DFT results

compound	space group	system	theory	remark	result	experimental value
Sr2MgAlIn2	Cm	+2.25% uniaxial strain along [010]	HSE06 hybrid DFT	-	volume 29 Å³ per atom	-
AgLa2Y	I-4m2	on the lattice of MgLa2Y	DFT (PBEsol)	-	calculated band gap 0.0 eV	-
Sr4BaTe5	I4/mmm	-	rSCAN	-	electron effective mass 0.38 electron masses	-
Cd2Hg2ZnSe5	R3m	+1.2% biaxial strain in the (10-10) plane	PET-OMat-S (machine-learned potential)	-	lowest optical phonon at the zone centre (negative if imaginary) 20.76 cm⁻¹	-
tetragonal HfCo₂Ag	P4/mmm, No. 123	-	r2SCAN+SOC	-	density of states within about 0.2 eV of the Fermi level 0.344 states/eV per atom; largest spin moment on one atom 0.801 μB; largest orbital moment on one atom, in size 0.035 μB	-
tetragonal Ti₂Pt₂NiCuZn₂	P-4m2, No. 115	-	r2SCAN meta-GGA	-	volume 14 Å³ per atom	-
orthorhombic BaLi₃	Pmmm, No. 47	-	DFT (PBEsol)	-	formation energy 0.0 eV per atom	-
orthorhombic Rb₃K₃Hg₃Te₂Se	Imm2, No. 44	P = 3 GPa	DFT (PBEsol)	-	volume 30 Å³ per atom	-
tetragonal Hf₂NiGa	P4/mmm, No. 123	-	MACE-MPA-0 (machine-learned potential)	-	bulk modulus 125 GPa	-
monoclinic LiCuGa₂Se₃S	Cm, No. 8	-	HSE06 hybrid DFT	-	mean distance from Se to its 4 nearest neighbours 2.447 Å; mean distance from S to its 4 nearest neighbours 2.329 Å	-
Sn2Si3C3	Pm	+0.5% biaxial strain in the (100) plane	PET-MAD-S 1.6 (machine-learned potential)	without LO-TO splitting	highest zone-center phonon 1068 cm⁻¹	-
SrHgSn	P63mc	-2% uniaxial strain along [0001]	r2SCAN+SOC	-	volume 29 Å³ per atom	-
tetragonal HgCdSn₂Sb₄	I-4, No. 82	-	r2SCAN meta-GGA	without LO-TO splitting	highest zone-center phonon 178 cm⁻¹	-
tetragonal dipotassium pentafluoroaluminate	P4/mmm, No. 123	-	r2SCAN+D3(BJ)-ATM	-	volume 16 Å³ per atom	volume = 16.45 Å³/atom (diffraction)
trigonal Na₆OS₂	P-3m1, No. 164	-	DFT (PBEsol)	-	volume 18 Å³ per atom	-
ScInAl2N4	P2/m	-	DFT (PBEsol)	-	calculated band gap 1.8 eV	-
rhombohedral PdPt₂Bi₂	R-3m, No. 166	(0001) in-plane biaxial strain of +2%, no out-of-plane cell relaxation	r2SCAN+SOC	-	density of states within about 0.2 eV of the Fermi level 0.470 states/eV per atom; energy relative to the unstrained cell 13.09 meV/atom; mean in-plane stress, positive in tension 4.650 GPa	-
hexagonal CuTaSn	P6₃/mmc, No. 194	-	r2SCAN meta-GGA	-	density of states within about 0.2 eV of the Fermi level 0.788 states/eV per atom; Drude plasma energy (mean over directions) 3.846 eV; Drude plasma energy (in the basal plane) 3.412 eV; Drude plasma energy (along c) 4.594 eV; resistivity times mean free path, ρλ (mean over directions) 13.07 10⁻¹⁶ Ω m²; resistivity times mean free path, ρλ (in the basal plane) 14.47 10⁻¹⁶ Ω m²	-
M-yttrium orthotantalate	C2/c, No. 15	P = 1.5 GPa	DSH	-	calculated smallest direct gap 7.030 eV	YTaO4 (C2/c) at ambient pressure: band gap = 5.0 eV (transmittance)
trigonal NaLiMgS₂	P3m1, No. 156	-	r2SCAN+D3(BJ)	doubtful	hole mass (harmonic mean over directions) 1.081 m_e	-
L12 VRh₃	-	-1.2% [001] uniaxial strain	r2SCAN meta-GGA	-	lowest optical phonon at the zone centre (negative if imaginary) 128.9 cm⁻¹	-
tetragonal Ti₄Al₃	I4/mmm, No. 139	using the V₄Al₃ cell parameters	DFT-LDA	-	calculated band gap 0.0 eV	-
KNa2InCl6	R-3	-	DFT (PBEsol)	-	electron effective mass 0.69 electron masses	-
ScCuS2	R3m	-	DFT (PBEsol)	without LO-TO splitting	highest zone-center phonon 392 cm⁻¹	-